tetragonal CsPb₂Ta₃O₁₀ in P4/mmm, tetragonal by r2SCAN (remark: or more) -> electron mass in the heaviest direction 50 mₑ, hole mass in the heaviest direction 50 mₑ
tetragonal ZrNi₂Si₂ in I4/mmm, tetragonal by PBEsol -> volume 13.4 Å³ per atom [experimental value: volume = 13.61 Å³/atom (diffraction)]
Ca4LaO(BO3)3 in Cm by HSE06 -> computed band gap 6.06 eV
PtHfSe2S2 in R-3m by r2SCAN+D4 -> energy above competing phases 11 meV/atom
rock-salt niobium monocarbide in Fm-3m, cubic by r2SCAN -> resistivity at 300 K 23.3 μΩ cm [experimental value: resistivity = 19 μΩ cm]
LuScS3 in Imm2 by r2SCAN+rVV10 -> volume 22.6 Å³ per atom
tetragonal scandium tantalate (ScTaO₄) in I4₁md, tetragonal by PBEsol -> static dielectric constant 40.9
orthorhombic RhSbTe in Pca2₁, orthorhombic by HSE06 -> computed band gap 0.66 eV
zircon-type ScVO4 in I41/amd by r2SCAN+rVV10 -> formation energy -3.18 eV per atom
trigonal Ta₂SiCS₄ in P-3m1, trigonal by r2SCAN+rVV10 -> density 6.54 g/cm³, energy above competing phases 70 meV/atom, cohesive energy 6.11 eV/atom, states at Fermi level 0.16 per eV per atom
orthorhombic TcIr in Pmma, orthorhombic by r2SCAN -> density 17.12 g/cm³, cohesive energy 7.02 eV/atom, states at Fermi level 0.604 per eV per atom
orthorhombic Li₆BeO₄ in Cmcm, orthorhombic, temperature: 300, bands: hse06, carriers: holes, doping: 19 by AMSET (r2SCAN's bands fitted to HSE06's, with spin-orbit coupling) -> Seebeck coefficient with 10¹⁹ holes per cm³ at 300 K by AMSET 441 μV/K, peak power factor with holes at 300 K by AMSET 27.6 μW/(cm K²), peak figure of merit with holes at 300 K for an assumed lattice 0.45
Ra4PtSe3 in Pm-3m by r2SCAN+rVV10 -> net magnetic moment 0.00 μB per atom
BaZnSi in P63/mmc by PBEsol -> ratio of the highest to the lowest resistivity by direction 2.78, phonon-limited resistivity at 300 K along the best direction 53.31 μΩ cm, resistivity at 300 K of a square wire 8 nm wide 84.1 μΩ cm, Drude lifetime of the electrons at 300 K 13.2 fs, plasma energy in PBEsol 2.34 eV, phonon-limited resistivity at 77 K by Ziman's formula 11.49 μΩ cm
HgV2O6 in C2/m by r2SCAN+rVV10 -> computed least direct gap 2.25 eV
CaZrHg6 in Fm-3m by isotropic Eliashberg theory in PBEsol -> superconducting temperature by isotropic Eliashberg theory 1.8 K
K4Ge2SiTe6 in P21 by r2SCAN -> net magnetic moment 0.00 μB per atom
orthorhombic PbTeS₃ in P2₁2₁2₁, orthorhombic, temperature: 300 by r2SCAN -> share of the heat-carrying phonons' scattering that is by four-phonon collisions at 300 K by the Boltzmann equation in r2SCAN 17 %, free path beyond which half of the heat is carried at 300 K by the Boltzmann equation in r2SCAN 3.9 nm
WRu2B5 in P-6m2 by r2SCAN -> formation energy -0.28 eV per atom
orthorhombic Ca₃FeAs₃ in Pnma, orthorhombic by r2SCAN -> largest atomic moment 3.32 μB, magnetisation 0.00 T, lead of parallel spins over the best other order -272 meV per magnetic atom
monoclinic CoSc(BO₃)₂ in P2₁/c, monoclinic by HSE06 -> computed least direct gap 3.43 eV
monoclinic LaTiNbO₆ in Pc, monoclinic by at 0 K, r2SCAN -> largest clamped Pockels coefficient r 17.37 pm/V, clamped n³r in the best direction 212.6 pm/V, largest clamped n³r over the permittivity along the field 4.08 pm/V
tetragonal GeSi₂O₆ in P4₂/mnm, tetragonal by HSE06 -> computed least direct gap 5.93 eV
monoclinic CoAlV₂O₈ in P2, monoclinic by r2SCAN -> net magnetic moment 0.00 μB per atom
NaMgF3 in R3c by r2SCAN -> static dielectric constant 7.4
rhombohedral CsYO₂ in R-3m, rhombohedral by HSE06 -> computed band gap 3.99 eV
trigonal uranyl sulfate (UO₂(SO₄)) in P3₁, trigonal by r2SCAN -> density 4.53 g/cm³, energy above competing phases 54 meV/atom, cohesive energy 5.50 eV/atom [experimental value: UO2(SO4) (phase not stated): density = 5.24 g/cm³]
tetragonal LaAuSb₂ in P4/nmm, tetragonal by PBEsol -> coherence length without defects 754 nm, product of λ and the phonons' mean square energy 66 meV², spread of the superconducting gap over the Fermi surface 110 %, London penetration depth without defects 55 nm, logarithmic mean energy of the phonons that couple 9.1 meV
Ca3BC2H in P4/mmm by r2SCAN -> volume 15.3 Å³ per atom
cubic LiHoAl₂ in Fm-3m, cubic by r2SCAN -> volume 19.8 Å³ per atom
hexagonal BaCo₂In₆Ga₃ in P6/mmm, hexagonal by r2SCAN -> volume 21.0 Å³ per atom
rhombohedral ordered NaBr₀.₂Cl₀.₈ in R-3m, rhombohedral by r2SCAN -> formation energy -2.04 eV per atom